Task: estimate the r²SCAN result for TaLaO4 in P-4m2.
Answer: formation energy -3.15 eV per atom

Task: estimate the MACE-MPA-0+D3(BJ) (machine-learned potential) result for InLuO3 in R32.
Answer: lowest optical phonon at the zone centre (negative if imaginary) 115.6 cm⁻¹

Task: estimate the GGA-PBEsol result for an ultrathin sheet of ordered GaSe0.5S0.5 (+1.5% biaxial strain in its plane) (remark: doubtful).
Answer: electron affinity 3.94 eV

Q: What does GGA-PBEsol give for Mn4N in Pm-3m (remark: doubtful)?
A: The volume is 10.0 Å³ per atom.
Experimentally, it has a volume of 11.57 Å³/atom (diffraction).

Task: estimate the PBE+U result for Ti2MnCdO6 in Pmc21.
Answer: lattice constant a 7.639 Å, lattice constant b 5.307 Å and lattice constant c 5.466 Å

Q: What does PET-OMat-S (machine-learned potential) give for NiCoMn2 in P4/mmm?
A: The bulk modulus is 168 GPa.

Task: estimate the LDA result for ScBN2 in R-3m.
Answer: volume 8.1 Å³ per atom

Task: estimate the HSE result for SnGeBiSb3Te8 in Pm.
Answer: calculated band gap 0.00 eV

Q: What does EAM (force field) give for AlCu2Pt in R3m?
A: The lowest optical phonon at the zone centre (negative if imaginary) is 52.34 cm⁻¹.

Task: estimate the GGA-PBEsol result for an ultrathin sheet of GeSb2S4.
Answer: formation energy -0.24 eV per atom

Task: estimate the LDA result for NbTaB2 in P4/mmm (remark: doubtful: it includes the strain energy of another functional's geometry).
Answer: formation energy -0.63 eV per atom

Q: What does HSE give for chalcopyrite TlCuSe2 (-1.5% biaxial strain in the (110) plane)?
A: The calculated smallest direct gap is 0.167 eV.

Q: What does GGA-PBE give for a sheet of HfS2 (+1.5% uniaxial strain in its plane, at right angles to a shortest lattice vector)?
A: The ionization potential is 6.51 eV.

Task: estimate the vdW-DF2 result for As2I2F11 in C2.
Answer: volume 17.8 Å³ per atom

Task: estimate the LDA result for PbGe3S2Se2 in Imm2.
Answer: hole mass (harmonic mean over directions) 0.160 m_e

Q: What does PBE+D3(BJ) give for SnTaSe4 in P2/m (+3% uniaxial strain along [001])?
A: The density of states at the Fermi level is 0.504 states/eV per atom, the energy relative to the unstrained cell is 6.078 meV/atom and the uniaxial stress, positive in tension is 2.592 GPa.

Q: What does GGA-PBE give for ScLuIn2O6 in P-3m1 (at 5 GPa)?
A: The calculated smallest direct gap is 2.147 eV.

Q: What does PET-OMAD-S (machine-learned potential) give for BaBPF10 in P-62m (+1% biaxial strain in the (0001) plane)?
A: The volume is 14.9 Å³ per atom.

Task: estimate the GGA-PBE result for tetragonal perovskite TiBaO3 (+2% biaxial strain in the (110) plane).
Answer: strain normal to the (110) plane -0.909 %

Task: estimate the MACE-MPA-0 (machine-learned potential) result for Y2GeSiO7 in Cm (+1.5% biaxial strain in the (010) plane).
Answer: volume 14.2 Å³ per atom

Task: estimate the GGA-PBEsol result for Ta2O5 in Cmmm (+1% biaxial strain in the (100) plane).
Answer: calculated band gap 2.11 eV
In the lab, unstrained Ta2O5 (phase not stated) shows a band gap of 3.9 eV.

Task: estimate the GGA-PBE result for VZr2MoN4 in P4mm.
Answer: density 7.277 g/cm³, mean distance to the nearest neighbour 2.125 Å, lattice constant a 3.150 Å, lattice constant c 8.863 Å and mean distance from the Mo site to its 6 nearest neighbours 2.216 Å

Task: estimate the PET-OMat-S (machine-learned potential) result for cubic perovskite NbSrO3 in Pm-3m (-1.5% biaxial strain in the (110) plane).
Answer: energy relative to the unstrained cell 5.240 meV/atom and mean in-plane stress, positive in tension -4.169 GPa

Task: estimate the PBE+D3 result for Sn2Cu3Ag3 in Pm (+1% biaxial strain in the (001) plane).
Answer: calculated band gap 0.00 eV